First-principles data

formula & symmetry & theory & volume per atom [Å^3/atom] & measured \\
\hline
TiVSi & P4/nmm & r2SCAN & 14 & - \\
stangersite (SnGeS3) & P21/c & PBE & 28 & volume = 24.47 Å³/atom (diffraction) \\
Sr2NiTaO6 & Fm-3m & r2SCAN+U & 12 & - \\
PbSbO2I & C2/m & vdW-DF-cx & 21 & - \\
La3Co2N4 & I4/mmm & r2SCAN & 17 & - \\
Hf(SeO3)2 & C2/m & r2SCAN+rVV10 & 16 & - \\
CrF3 & P42/mnm & r2SCAN+U & 12 & - \\
Fe2Ni3Pd3 & R-3m & r2SCAN & 13 & - \\
Tl2Ti4O9 & C2/m & r2SCAN & 14 & volume = 13.78 Å³/atom (diffraction) \\
Ca4AuHg3 & P4/mmm & r2SCAN & 26 & - \\
SrNi2Al9 & P6/mmm & r2SCAN & 18 & - \\
YAuSi & P63/mmc & r2SCAN & 21 & YAuSi (P63mc): volume = 20.03 Å³/atom (diffraction) \\
KBiFe2O5 & P4/mmm & r2SCAN+U & 13 & - \\
CsAgCrTe2 & Cccm & r2SCAN & 32 & - \\
YPtGe & I41md & r2SCAN & 21 & - \\
BaAuF & P21/m & PBE & 25 & - \\
Ru2TaSn & I4/mmm & r2SCAN & 16 & - \\
ErPt2Si2 & P4/nmm & PBE & 17 & - \\
HgCl2 & Pnma & rev-vdW-DF2 & 27 & volume = 27.37 Å³/atom (diffraction) \\
AlAsO4 & P3121 & PBE & 15 & volume = 13.61 Å³/atom (173 K, diffraction) \\
V2O3F & Cmcm & r2SCAN+U & 11 & - \\
Ruddlesden-Popper K3Mn2F7 & - & r2SCAN+U & 16 & - \\
Th3InN & Pm-3m & r2SCAN & 25 & - \\
CaAl2O3(TeO3) & R3 & r2SCAN & 11 & - \\
TbOBr & P4/nmm & PBE & 24 & - \\
Na3TaTe4 & P-43m & r2SCAN+rVV10 & 52 & - \\
FeF4 & Fdd2 & r2SCAN+U & 12 & - \\
TlMoO4 & I41/a & HSEsol & 13 & - \\
RaSrHf2O6 & Imm2 & r2SCAN & 14 & - \\
K2Ni4GeP3 & Pm & r2SCAN+rVV10 & 19 & - \\
V3B4 & Immm & PBE & 9 & volume = 8.62 Å³/atom (295 K, diffraction) \\
Li3Fe3Te2O12 & P1 & r2SCAN+U & 11 & - \\